HSEsol gives MgSn3S2Se2 in R3m, rhombohedral an average DOS within approximately ±0.2 eV of the Fermi level of 0.022 states/eV per atom. DFT (r2SCAN) predicts that FrNa4Br5 in Immm, orthorhombic has an average volume per atom of 32.4 Å^3/atom. DFT (r2SCAN) gives Ir2AgAuSn8 in I4/mmm, tetragonal an average volume per atom of 23.2 Å^3/atom. HSEsol predicts that Y3MoRu4 in P4/mmm, tetragonal has a computed band gap of 0.00 eV. PET-OMat-S (machine-learned potential) gives CrRh5 in Cmmm a ΔHf of -0.08 eV per atom. DFT-PBEsol predicts that Cu2SiSeTe2 in Cmc21, orthorhombic has an incompressibility of 65 GPa. DFT (r2SCAN) gives Ga3B4P7 in R3m, rhombohedral (remark: without LO-TO splitting) a highest phonon wavenumber at q = 0 (without LO–TO splitting) of 764 1/cm. DFT-PBEsol predicts that TaRh2Ga in P4/mmm, tetragonal (constrained to the VRh2Ga lattice) has a (ρλ)_ab of 8.121 10⁻¹⁶ Ω m² and a ρλ figure of merit for c-axis transport of 9.256 10⁻¹⁶ Ω m². PET-OMat-S (machine-learned potential) predicts that Ti6Si2P in P-62m, hexagonal (remark: without LO-TO splitting) has a highest phonon wavenumber at q = 0 (without LO–TO splitting) of 452 1/cm. WC gives Th2N2Se in P-3m1, trigonal a computed band gap of 1.24 eV. vdW-DF-C09 predicts that ScBiSb2Se2Te4 in Pm, monoclinic (+1.5% equibiaxial strain in (010), other strain components zero) has a computed lowest direct band-gap energy E_dir of 0.706 eV. GFN1-xTB (tight binding) predicts that PbSe2 in I4/mcm, tetragonal has an average volume per atom of 23.3 Å^3/atom. PET-OMat-S (machine-learned potential) predicts that α-FeSi2 (ε_[001] = -2%, uniaxial) has a lowest zone-center optical phonon frequency (negative if imaginary) of 219.9 1/cm. MACE-MPA-0 (machine-learned potential) predicts that Ti2ZnN in P63/mmc (-1.2% uniaxial strain along [1-100]) (remark: without LO-TO splitting) has a highest phonon wavenumber at q = 0 (without LO–TO splitting) of 494 1/cm. DFT-PBEsol predicts that Ac2YTl3Te6 in C2/m, monoclinic (ε_biax = -1% in the (010) plane) has a computed lowest direct band-gap energy E_dir of 1.340 eV. DFT-PBEsol predicts that MnCN2 in R-3m, rhombohedral has a net magnetic moment μ of 0.00 μ_B/atom. PET-OMat-S+D3(BJ) (machine-learned potential) predicts that BeHg4Se5 in I-4, tetragonal has a single-crystal elastic constant C44 of 25.70 GPa, a Poisson's ratio (Voigt–Reuss–Hill average) of 0.350, a speed of sound (longitudinal, polycrystalline) of 3.154 km s⁻¹, a polycrystalline shear wave velocity of 1.514 km s⁻¹ and a Debye temperature derived from elastic moduli of 170.5 K. When unstrained TaTe4 (P4/mcc) is measured, the band gap is 0 eV (metallic, no gap). hybrid DFT (HSE06) predicts that TaTe4 in P4/mcc, tetragonal (uniaxially strained by +1.6% along [001], zero transverse strain) has a computed band gap of 0.00 eV. DFT-PBEsol gives Gd2AsN in P4/mmm (remark: without LO-TO splitting) a highest phonon wavenumber at q = 0 (without LO–TO splitting) of 243 1/cm. DFT (r2SCAN) predicts that VSnS2Te2 in P3m1, trigonal has an average DOS within approximately ±0.2 eV of the Fermi level of 0.344 states/eV per atom, a degree of spin polarisation around EF of 66.82 % and a maximum local spin moment of 1.504 μ_B. PBEsol0 predicts that HfZr4S3Se7 in P3m1 (+3% uniaxial strain along [11-20], other dimensions held) has a computed lowest direct band-gap energy E_dir of 2.086 eV. r2SCAN+D3(BJ) predicts that PoTe3Se8 in C2, monoclinic has an average volume per atom of 29.0 Å^3/atom. DFT-PBEsol predicts that Y8Si5C in I-4, tetragonal (ε_biax = +2.4% in the (001) plane) has an average DOS within approximately ±0.4 eV of the Fermi level of 0.424 states/eV per atom, an E(ε) − E(0) of 14.33 meV atom⁻¹ and an average of the two in-plane principal stresses (tension taken as positive) of 4.059 GPa. SevenNet-l3i5 (machine-learned potential) gives CsCaAs in P4/nmm, tetragonal a lowest zone-center optical phonon frequency (negative if imaginary) of 41.30 1/cm. DFT (LDA) predicts that AgSn4 in Ccce, orthorhombic has an average DOS within approximately ±0.4 eV of the Fermi level of 0.439 states/eV per atom and a highest phonon frequency at q = 0 for the cell used in the calculation of 157.5 1/cm. DFT (r2SCAN) gives MgZn4SeTe4 in R3m (at 4 GPa) a cell parameter a of 4.201 Å, a lattice parameter c of 51.84 Å, a crystal density of 5.501 g cm⁻³, an average nearest-neighbour interatomic distance of 2.548 Å, a d_min(Te–first shell) of 2.579 Å and a first-shell Te bond distance (max.) of 2.719 Å. DFT-PBEsol predicts that LaSb2O4Cl in P4/mmm, tetragonal has a mh* (harmonic average over directions) of 0.744 m_0, a Hill shear modulus of 33.54 GPa, an E_Hill of 88.14 GPa, a single-crystal elastic constant C11 of 175.3 GPa and a single-crystal elastic constant C12 of 82.45 GPa. DFT (r2SCAN) predicts that CoNiZnSi in F-43m, cubic has an average DOS within approximately ±0.2 eV of the Fermi level of 0.239 states/eV per atom, an average Fermi velocity of 8.165 10⁵ m/s, a degree of spin polarisation around EF of 24.70 % and a maximum local spin moment of 1.147 μ_B. PET-OMat-S (machine-learned potential) predicts that ZnCdO2 in I-42d (at 12 GPa) has an average volume per atom of 12.3 Å^3/atom. r2SCAN+D3(BJ) predicts that K2NaLiSSe in Pmm2, orthorhombic (ε_biax = -1% in the (100) plane) has a total (electronic + ionic) dielectric constant of 8.3. r2SCAN+D3(BJ)-ATM gives FrCs3Br4 in Cmmm, orthorhombic (ε_biax = -0.75% in the (010) plane) a lowest zone-center optical phonon frequency (negative if imaginary) of 20.09 1/cm, a relative permittivity εr (electronic contribution, averaged over directions) of 2.514 and an orientationally averaged refractive index in the long-wavelength limit of 1.585. PET-OMAD-S (machine-learned potential) predicts that Rh2InSn in P4/mmm, tetragonal has a Hill shear modulus of 50.09 GPa, an E_Hill of 136.0 GPa, a single-crystal elastic constant C11 of 220.4 GPa, a single-crystal elastic constant C12 of 121.2 GPa, a single-crystal elastic constant C13 of 138.9 GPa and a single-crystal elastic constant C33 of 192.1 GPa.